Simulation summary

When TaNbCo6 in P4/mmm (-1.6% biaxial strain in the (001) plane) is calculated with MACE-MPA-0 (machine-learned potential), the cell volume per atom is 12.0 Å³/atom. We ran HSE06@PBE on ST12 Si and found that its theoretical band gap is 1.73 eV. In the lab, Si (Fd-3m) shows a band gap of 1.17 eV (indirect). When KYIn2Sb2 in #25 (pressure: 3 GPa) is calculated with PBE, the a is 3.323 Å, the b is 4.870 Å, the unit-cell parameter c is 10.19 Å, the ρ is 6.053 g/cm³, the average nearest-neighbor distance is 3.060 Å and the d_avg (In site to first-shell neighbours) is 2.954 Å. We ran PET-MAD-S 1.6 (machine-learned potential) on In2O3 in #61 ((001) biaxial strain, ε_∥ = +3%, ε_⊥ = 0) and found that its E_strained − E_unstrained is 24.98 meV per atom and its average in-plane normal stress (+ tensile, − compressive) is 9.854 GPa. When In4Ga2Sb3As3 in Cm is calculated with PET-MAD-S 1.6 (machine-learned potential) (remark: without LO-TO splitting), the highest phonon wavenumber at q = 0 (without LO–TO splitting) is 227 cm⁻¹. We ran PBEsol on K2Si2O5 in #88 ((110)-plane biaxial strain: -1%) and found that its unit-cell parameter c is 7.613 Å, its ρ is 2.433 g/cm³, its average nearest-neighbor distance is 1.823 Å, its smallest first-neighbour distance of potassium is 2.566 Å, its first-shell K bond distance (max.) is 2.599 Å and its lattice strain perpendicular to the (110) planes is 1.369 %. Measurements on unstrained K2Si2O5 (phase not stated) find a density of 2.456 g/cm³ (298 K). When Ti2Si3C3Sn2 in #156 (using the Pb2Si3C3Sn2 cell parameters) is calculated with rev-vdW-DF2, the average nearest-neighbor distance is 2.127 Å and the d_avg (Ti site to first-shell neighbours) is 2.997 Å. We ran HSE06@PBE on a sheet of PtSe2 (+2% uniaxial strain in its plane, at right angles to a shortest lattice vector) and found that its theoretical min. direct gap is 2.000 eV. When Ag2InTaO5 in P4mm is calculated with PW91 (remark: doubtful), the electronic density of states near the Fermi level (within about 0.2 eV) is 0.063 states/eV per atom. We ran PBE+D3(BJ) on ZrTiS2Se2 in #156 ((0001)-plane biaxial strain: -1.5%) and found that its minimum optical phonon frequency ω_min at the Γ point (imaginary modes negative) is 35.91 cm⁻¹. When ScGaAl2O6 in R3 is calculated with MACE-MPA-0+D3(BJ) (machine-learned potential), the elastic constant C44 is 97.45 GPa, the Poisson's ratio (Voigt–Reuss–Hill average) is 0.289, the polycrystalline P-wave velocity is 8.733 km s⁻¹, the transverse wave speed c_T in a polycrystalline solid is 4.758 km s⁻¹ and the Debye temperature from elastic wave velocities is 743.2 K. When ordered Sn0.5Si0.5Se2 in #42 is calculated with PBE, the electron effective mass m* is 0.41 m₀. When ordered Hf0.375Ti0.625N in #47 (+0.8% strain applied along the [100] axis) is calculated with PBE, the a is 4.414 Å, the b is 4.381 Å, the unit-cell parameter c is 8.757 Å, the ρ is 8.696 g/cm³, the average nearest-neighbor distance is 2.155 Å and the smallest first-neighbour distance of hafnium is 2.156 Å. When ordered GaTe0.25Se0.75 in #156 ((0001)-plane biaxial strain: -2%) is calculated with GW (G0W0 from PBE), the theoretical band gap is 1.16 eV. When ordered Ge0.6Si0.4 in #160 ((0001)-plane biaxial strain: -0.8%) is calculated with GFN1-xTB (tight binding), the E_strained − E_unstrained is 1.493 meV per atom and the average in-plane normal stress (+ tensile, − compressive) is -1.293 GPa. We ran PET-MAD-S 1.6 (machine-learned potential) on AlN in #194 (-0.75% strain applied along the [11-20] axis) (remark: without LO-TO splitting) and found that its highest phonon wavenumber at q = 0 (without LO–TO splitting) is 781 cm⁻¹. When AlN (F-43m) is measured, the highest zone-centre phonon is 646 cm⁻¹ (film, infrared spectroscopic ellipsometry). We ran PBEsol on CaAl2ZrO6 in #155 (pressure: 4.5 GPa) and found that its cell volume per atom is 9.6 Å³/atom. We ran MACE-MPA-0 (machine-learned potential) on CuZr in #8 ((100)-plane biaxial strain: +2.4%) and found that its E_strained − E_unstrained is 5.055 meV per atom and its average in-plane normal stress (+ tensile, − compressive) is 1.991 GPa. When TaNb2C3 in I4/mmm is calculated with PET-OMAD-S (machine-learned potential), the heat of formation is -0.65 eV per atom. We ran r2SCAN on RuCoAl2 in #225 and found that its average v_F is 6.270 10⁵ m/s. We ran MACE-MPA-0 (machine-learned potential) on InB6P2Sb5 in #160 and found that its minimum optical phonon frequency ω_min at the Γ point (imaginary modes negative) is 22.12 cm⁻¹. We ran PET-OMat-S (machine-learned potential) on Bi2FeAlO6 in P4/mmm (remark: without LO-TO splitting) and found that its highest phonon wavenumber at q = 0 (without LO–TO splitting) is 716 cm⁻¹. We ran r2SCAN on LiInAsCl in P-6m2 (on the lattice of LiInPCl) and found that its electronic density of states near the Fermi level (within about 0.2 eV) is 0.703 states/eV per atom and its average v_F is 2.493 10⁵ m/s. When ordered Cd0.75Hg0.25Se in #8 is calculated with Stillinger-Weber (force field), the cell volume per atom is 27.8 Å³/atom.